Calculated properties

Calculations on trigonal Sn6C5Ge in P3m1 with WC (remark: doubtful) yield a density of states N(E) averaged over approximately E_F ± 0.4 eV of 0.181 states/eV per atom.
With PBEsol, we obtain for Hf2Nb3 in Fmmm (+1.5% biaxial strain in the (100) plane, other dimensions held) a density of states N(E) averaged over approximately E_F ± 0.2 eV of 1.500 states/eV per atom, a ΔE vs. the undeformed cell of 7.431 meV/atom and a mean biaxial stress (tension positive) of 4.076 GPa.
As measured, Cs2TiF6 (P-3m1) has a volume of 18.59 Å³/atom (295 K, diffraction). Calculations on trigonal Cs2TiF6 in P-3m1 with PBEsol yield a mean atomic volume of 18.1 Å^3/atom.
With PBE, we obtain for tetragonal MgZn3O4 in I-42m (biaxially strained by +1.5% in the (001) plane) a lowest zone-center optical phonon frequency (negative if imaginary) of 139.4 cm-1.